First-principles data

amorphous HfO2 with 6.7×10¹⁴ OH/cm², reaction O-H* + MoCl5 → O-MoCl4* + HCl at a full inhibitor layer of 3-hexyne (bound by hexyne + H* → C6H11*; 2.5 per nm²), less one molecule per cell,, 1.19 nm² cell; rev-vdW-DF2//r2SCAN+rVV10 (remark: not checked against measurements; one patch of a glass that a learned potential made); reaction energy (from the separated reactants to the separated products) -1.13 eV
amorphous 1:1:2 indium-gallium-zinc oxide, Zn atom (bonded to 4 O; 3.44 Å from the defect) at an O vacancy (charge 0; the missing O was bonded to 2 Ga and 1 Zn; nearest metals Ga at 1.5 Å, Ga at 1.8 Å, Ga at 3.2 Å, Zn at 3.3 Å and Zn at 3.4 Å); r2SCAN meta-GGA (remark: such values missed their lab check; a learned potential made the glass; includes a lasting rearrangement of the glass); quadrupole coupling C_Q of ⁶⁷Zn -17.9 MHz; field-gradient asymmetry η 0.44
tetragonal tungsten disilicide (space group #139), C11b structure, under a constant hydrostatic pressure of 4 GPa, in tension along [001], other stresses relaxed, stress and strain counted from the hydrostatic state; RPBE; true tensile stress (at 1% tensile strain) 4.96 GPa; true tensile stress (at 2.5% tensile strain) 11.5 GPa; true tensile stress (at 5% tensile strain) 20.4 GPa; true tensile stress (at 7.5% tensile strain) 27.2 GPa
single Ni adatom on suspended monolayer 1H (trigonal prismatic) MoS2 with one Mo site occupied by Nb, where it lands, in a periodic sheet of 81 atoms; HSE06+rVV10 on r2SCAN+rVV10 geometries; highest filled level relative to the vacuum (on the atom's side) -6.12 eV; lowest empty level relative to the vacuum (on the atom's side) -3.99 eV
cubic Li-Ir-Al compound LiIrAl2 (space group #225); r2SCAN meta-GGA; lattice constant a 6.0033 Å; vs experiment: a = 6.006 Å (diffraction)
silicon, complex formed by Zn on a lattice site and Ge on a lattice site, charge 0, spin 1, about Cs symmetry, nucleus: Si with 3 Si at 2.35 to 2.36 Å and 1 Ge at 2.40 Å, 2.4 Å from the atom with the most spin, mean of 2 alike; DD-PBE0 on HSE06 geometries (remark: the ground state is unsure); net spin on the atom (in its Voronoi cell) 0.043 electrons
tetragonal titanium trialuminide (space group #139), substitutional Cu on the Al site, the lowest of the inequivalent sites; r2SCAN meta-GGA (remark: not checked against measurements); solution energy (against bulk Cu and bulk Al) 0.80 eV
an O vacancy in amorphous In-Ga-Zn oxide (In:Ga:Zn = 4:2:3), 168-atom sample no. 3; DD-PBE0 + transition-state theory with r2SCAN prefactors (remark: a learned potential made the glass; not checked against measurements; corrected for the glass's own relaxation); log10 of the defect's diffusivity in cm²/s (at 100 °C, Fermi level at the conduction band minimum, with trapping at charge 0) -23.5; log10 of the defect's diffusivity in cm²/s (at 200 °C, Fermi level at the conduction band minimum, with trapping at charge 0) -18.8; log10 of the defect's diffusivity in cm²/s (at 300 °C, Fermi level at the conduction band minimum, with trapping at charge 0) -15.7; log10 of the defect's diffusivity in cm²/s (at 400 °C, Fermi level at the conduction band minimum, with trapping at charge 0) -13.4